Calculated properties

compound	space group	system	experiment	method	average volume per atom [Å³ per atom]
orthorhombic Be2Al3As3I4	C222_1, orthorhombic	-	-	HSE06+D3	26.1
hexagonal ZnIn2Ga2O7	P6_3mc, hexagonal	-	-	DFT-r2SCAN	11.6
ThRu2Si2	I4/mmm	-	-	r2SCAN+rVV10	17.1
cubic Ir3Ge7	Im-3m, cubic	-	-	DFT-r2SCAN	16.5
UO3	P6/mmm	-	UO3 (Pm-3m): volume = 18.06 Å³/atom (diffraction)	DFT-r2SCAN	19.3
orthorhombic Ba2IrGa	Pnma, orthorhombic	-	-	DFT-r2SCAN	31.8
tetragonal ScCoGa5	P4/mmm, tetragonal	-	-	DFT-r2SCAN	15.8
tetragonal SmNi2Sb2	P4/nmm, tetragonal	-	-	DFT-r2SCAN	19.5
MnAl6	Cmcm	no spin	-	DFT-r2SCAN	14.9
Co2HfGe	Fm-3m	-	-	DFT-r2SCAN	13.5
orthorhombic samarium cobaltite	Pnma, orthorhombic	-	volume = 10.59 Å³/atom (diffraction)	DFT-r2SCAN	10.6
cubic Fe2CoGe	F-43m, cubic	-	-	DFT-r2SCAN	11.5
YRe2BC	Cmcm	-	-	DFT-r2SCAN	13.7
B20 FeGe	P213	-	volume = 12.89 Å³/atom (diffraction)	DFT-r2SCAN	13.2
orthorhombic BaSb2	Cmcm, orthorhombic	-	BaSb2 (P21/m): volume = 35.13 Å³/atom (diffraction)	DFT-PBE	35.5
hexagonal V2MoB6	P6/mmm, hexagonal	-	-	DFT-r2SCAN	8.1
orthorhombic LaMg2Pd	Cmcm, orthorhombic	-	-	DFT-r2SCAN	23.7
tetragonal strontium chloride	P4/nmm, tetragonal	-	SrCl2 (Fm-3m): volume = 28.23 Å³/atom (diffraction)	r2SCAN+rVV10	26.2
magnetoplumbite-type lead hexaaluminate	-	-	-	DFT-r2SCAN	9.2
tetragonal tungsten disilicide	I4/mmm, tetragonal	-	volume = 13.48 Å³/atom (diffraction)	DFT-r2SCAN	13.4
orthorhombic Zn2HfTiN4	Pmc2_1, orthorhombic	-	-	HSE06+D3	11.1
monoclinic NaNi3O6	C2/m, monoclinic	-	-	DFT-r2SCAN	11.5
D1a MoNi4	-	-	volume = 11.66 Å³/atom (diffraction)	r2SCAN+rVV10	11.2
CsPd2TlGe2	P4mm	-	-	r2SCAN+rVV10	25.9